Calculated properties

Q: What does CHGNet 0.3.0 (machine-learned potential) give for MoWO$_5$ [Amm2, No. 38]?
A: The frequency of the lowest Γ-point optical mode (negative values denote imaginary frequencies) is -65.91 cm⁻¹.

Task: estimate the LDA result for GeSiO$_4$ [Cmmm, No. 65] (+1.6% biaxial strain in the (001) plane).
Answer: frequency of the lowest Γ-point optical mode (negative values denote imaginary frequencies) 182.9 cm⁻¹

Task: estimate the GGA-PBEsol result for AgNa$_3$O$_2$ [R-3m, No. 166].
Answer: frequency of the lowest Γ-point optical mode (negative values denote imaginary frequencies) -71.90 cm⁻¹, mean high-frequency relative permittivity 3.656 and zero-frequency electronic refractive index (directional average) 1.912

Task: estimate the GGA-PBE result for a 2D slab of WSeTe (+2% biaxial strain in its plane).
Answer: frequency of the lowest Γ-point optical mode (negative values denote imaginary frequencies) 134.7 cm⁻¹

Q: What does GGA-PBEsol give for Hf2AlC MAX phase [P63/mmc]?
A: The frequency of the lowest Γ-point optical mode (negative values denote imaginary frequencies) is 52.77 cm⁻¹.

Q: What does LDA give for Ge2ZrTiO6 [I4mm]?
A: The frequency of the lowest Γ-point optical mode (negative values denote imaginary frequencies) is -192.4 cm⁻¹, the mean high-frequency relative permittivity is 6.320, the zero-frequency electronic refractive index (directional average) is 2.514 and the birefringence n$_∥$ − n$_⊥$ relative to the optic axis is -0.054.

Task: estimate the GGA-PBEsol result for CoNi$_2$Si [Fm-3m, No. 225].
Answer: frequency of the lowest Γ-point optical mode (negative values denote imaginary frequencies) 185.9 cm⁻¹

Q: What does Stillinger-Weber (force field) give for a 2D slab of WSSe (+2% uniaxial strain in its plane, at right angles to a shortest lattice vector)?
A: The frequency of the lowest Γ-point optical mode (negative values denote imaginary frequencies) is 125.3 cm⁻¹.

Task: estimate the PET-MAD-S 1.6 (machine-learned potential) result for cubic Sr$_2$ZnMoO$_6$ (at 7.5 GPa).
Answer: frequency of the lowest Γ-point optical mode (negative values denote imaginary frequencies) -144.1 cm⁻¹

Task: estimate the LDA result for FeC$_2$N$_2$Te$_2$ [C2/m, No. 12].
Answer: frequency of the lowest Γ-point optical mode (negative values denote imaginary frequencies) 112.4 cm⁻¹

Experiment gives unstrained SiC (P63mc) an electronic permittivity of 6.51 (in the basal plane, long-wavelength limit of Cauchy fit to measured indices).
Q: What does GGA-PBE give for wurtzite SiC (-1% uniaxial strain along [0001])?
A: The frequency of the lowest Γ-point optical mode (negative values denote imaginary frequencies) is 256.8 cm⁻¹ and the mean high-frequency relative permittivity is 7.047.

Q: What does r2SCAN+D3(BJ) give for 2H-GaS (+3% biaxial strain in the (0001) plane, other dimensions held)?
A: The frequency of the lowest Γ-point optical mode (negative values denote imaginary frequencies) is 20.21 cm⁻¹.

Q: What does r²SCAN give for WNi$_2$Al [Fm-3m, No. 225]?
A: The frequency of the lowest Γ-point optical mode (negative values denote imaginary frequencies) is 150.0 cm⁻¹.

Q: What does PET-MAD-S 1.6 (machine-learned potential) give for TaTi3Si4 [Pmmm]?
A: The frequency of the lowest Γ-point optical mode (negative values denote imaginary frequencies) is 45.49 cm⁻¹.

Q: What does GGA-PBEsol give for InScO$_3$ [P6$_3$/mmc, No. 194] (on the lattice of InGaO3)?
A: The frequency of the lowest Γ-point optical mode (negative values denote imaginary frequencies) is 68.07 cm⁻¹.

Task: estimate the MACE-MPA-0+D3(BJ) (machine-learned potential) result for Ge2S3Se [P3m1].
Answer: frequency of the lowest Γ-point optical mode (negative values denote imaginary frequencies) 23.95 cm⁻¹

Task: estimate the GGA-PBEsol result for a 2D slab of GeBrI.
Answer: frequency of the lowest Γ-point optical mode (negative values denote imaginary frequencies) 78.78 cm⁻¹

Q: What does r2SCAN+rVV10 give for GaP [P6$_3$/mmc, No. 194]?
A: The frequency of the lowest Γ-point optical mode (negative values denote imaginary frequencies) is -89.53 cm⁻¹.

Q: What does PET-OMat-S (machine-learned potential) give for Ga6PAs2Sb3 [P3m1]?
A: The frequency of the lowest Γ-point optical mode (negative values denote imaginary frequencies) is 31.59 cm⁻¹.

Task: estimate the GGA-PBE result for a 2D slab of BN (+2% biaxial strain in its plane).
Answer: frequency of the lowest Γ-point optical mode (negative values denote imaginary frequencies) 805.2 cm⁻¹

Q: What does MACE-MPA-0 (machine-learned potential) give for La2RuAlO6 [C2/m]?
A: The frequency of the lowest Γ-point optical mode (negative values denote imaginary frequencies) is 87.01 cm⁻¹.

Experimentally, ZrO2 (P42/nmc) has an electronic permittivity of 4.9 (tetragonal, average over directions). Experimentally, ZrO2 (baddeleyite, P21/c) has a size of the birefringence of 0.07 (greatest minus least index). Experimentally, ZrO2 (tetragonal, P42/nmc) has a refractive index of 2.05 (film, visible region, approximate).
Q: What does LDA give for ZrO$_2$ [P4$_2$/nmc, No. 137]?
A: The frequency of the lowest Γ-point optical mode (negative values denote imaginary frequencies) is 144.9 cm⁻¹, the mean high-frequency relative permittivity is 5.612, the zero-frequency electronic refractive index (directional average) is 2.369 and the birefringence n$_∥$ − n$_⊥$ relative to the optic axis is -0.108.

Q: What does GGA-PBE give for Sc2InN3 [P-3m1]?
A: The frequency of the lowest Γ-point optical mode (negative values denote imaginary frequencies) is 112.7 cm⁻¹.

Q: What does PET-OMat-S (machine-learned potential) give for Cr3Si-type Ta$_3$Si?
A: The frequency of the lowest Γ-point optical mode (negative values denote imaginary frequencies) is 79.14 cm⁻¹.

When SrFCl (P4/nmm) is measured, the electronic permittivity is 2.71 (in the basal plane) and the refractive index is 1.651 (tetragonal, at 589 nm, in the basal plane).
Q: What does GGA-PBEsol give for matlockite-type SrFCl [P4/nmm, No. 129]?
A: The frequency of the lowest Γ-point optical mode (negative values denote imaginary frequencies) is 104.6 cm⁻¹, the mean high-frequency relative permittivity is 2.991, the zero-frequency electronic refractive index (directional average) is 1.730 and the birefringence n$_∥$ − n$_⊥$ relative to the optic axis is -0.019.

Task: estimate the LDA result for In$_4$P$_3$As [Pmm2, No. 25].
Answer: frequency of the lowest Γ-point optical mode (negative values denote imaginary frequencies) 54.04 cm⁻¹

Q: What does MACE-MPA-0 (machine-learned potential) give for Sr$_2$ZrSnO$_6$ [Pmm2, No. 25]?
A: The frequency of the lowest Γ-point optical mode (negative values denote imaginary frequencies) is 10.40 cm⁻¹.

Task: estimate the PET-OMat-S (machine-learned potential) result for MoSiC$_2$ [P3m1, No. 156].
Answer: frequency of the lowest Γ-point optical mode (negative values denote imaginary frequencies) 67.00 cm⁻¹

Q: What does GGA-PBEsol give for NiAl$_2$ [Immm, No. 71] (-2.4% biaxial strain in the (001) plane, other dimensions held)?
A: The frequency of the lowest Γ-point optical mode (negative values denote imaginary frequencies) is 233.1 cm⁻¹.

Q: What does MACE-MPA-0 (machine-learned potential) give for a sheet of GeBi2Te4?
A: The frequency of the lowest Γ-point optical mode (negative values denote imaginary frequencies) is 25.49 cm⁻¹.

Task: estimate the Stillinger-Weber (force field) result for Cd$_2$SSe [R3m, No. 160] (+0.5% biaxial strain in the (0001) plane).
Answer: frequency of the lowest Γ-point optical mode (negative values denote imaginary frequencies) 84.57 cm⁻¹

Q: What does r²SCAN give for CrSi$_2$ [P6$_4$22, No. 181] (-2.25% biaxial strain in the (0001) plane)?
A: The frequency of the lowest Γ-point optical mode (negative values denote imaginary frequencies) is 214.4 cm⁻¹.